Calculated properties

With PET-OMat-S (machine-learned potential), we obtain for the neutral hydrogen interstitial (H_i) in monoclinic YIr3 (C2/m, no. 12) (36-atom cell, Y-rich) a formation energy of 0.4 eV.

Calculations on a (110)-oriented film of Ru4RhAl5 (about 9 Å thick ({310} on the underlying cubic axes)) with HSE06 yield a work function of 4.2 eV.

Calculations on monoclinic Mg4MnNi7 (P2/m, no. 10) (far pair) with SevenNet-0 (machine-learned potential) yield an interaction energy of the pair (negative for attraction) of -0.016 eV.

With SevenNet-l3i5 (machine-learned potential), we obtain for a neutral phosphorus monovacancy (VP) (site 3 of 4) in orthorhombic In5AlP6 (Pmm2, no. 25) (24-atom cell, from the pure elements) a formation energy of 2.1 eV.

With HSE06, we obtain for a lithium substitutional on tellurium (LiTe) (site 3 of 5) in rhombohedral Ga7Te10 (R32, no. 155) (1 in 20) a computed widest gap near the Fermi level of 1.068 eV and a computed gap between filled and empty levels of 0.000 eV.

Calculations on neutral germanium on the niobium site (GeNb) in rhombohedral Nb2Mn3Ge (R-3m, no. 166) (24-atom cell, from the pure elements) with HSE06 (remark: doubtful: it includes the strain energy of another functional's geometry) yield a formation energy of -0.4 eV.

Calculations on the (100) surface of BaAg4Sb2 (P42/mnm) (12.7 Å film) with r2SCAN yield a density of states within about 0.2 eV of the Fermi level of 0.269 states/eV per atom.

With HSE06, we obtain for hexagonal Hf3Zr3GaBi2 (P-62m, no. 189) a density of states within about 0.4 eV of the Fermi level of 0.306 states/eV per atom, a shear modulus (Hill average) of 63.43 GPa, a Young's modulus (Hill average) of 160.5 GPa, an elastic constant C11 of 209.3 GPa, an elastic constant C12 of 81.02 GPa and an elastic constant C13 of 74.06 GPa.

Calculations on an iron substitutional on cobalt (FeCo) (site 5 of 5) in trigonal Ru2Rh3Co5 (P3m1, no. 156) (20% Fe) with OFR2 yield a density of states within about 0.4 eV of the Fermi level of 1.160 states/eV per atom, a spin polarisation near the Fermi level of -14.00 %, a net spin moment of the cell of 9.934 μB and a largest spin moment on one atom of 2.585 μB.

Calculations on the (10-10) surface of Ti2GaC MAX phase (7.9 Å film) with HSE06 yield a computed band gap of 0.0 eV.

Calculations on tetragonal Ni5Zn2As (I4/mmm, no. 139) with PBEsol yield a volume of 11 Å³/atom.

Experimentally, bulk GeP (C2/m) has a band gap of 0.9 eV. With rVV10, we obtain for a freestanding sheet of rhombohedral GeP (R-3m, no. 166) (1 layer) a computed band gap of 1.1 eV.

Calculations on monoclinic SbSeCl (C2/m, no. 12) with rVV10 yield a volume of 28 Å³/atom.

With PBEsol, we obtain for triclinic Co2B2O5 (P-1, no. 2) a largest spin moment on one atom of 2.539 μB.

Calculations on the (100) surface of tetragonal SrNiGeN (P4/nmm, no. 129) (3.8 Å film) with r2SCAN yield a surface energy of 1.2 J/m2.

With LDA, we obtain for a silicon substitutional on tungsten (SiW) in 2H-WSe2 (1 in 8) (remark: doubtful: it includes the strain energy of another functional's geometry) a substitution energy of 3.7 eV.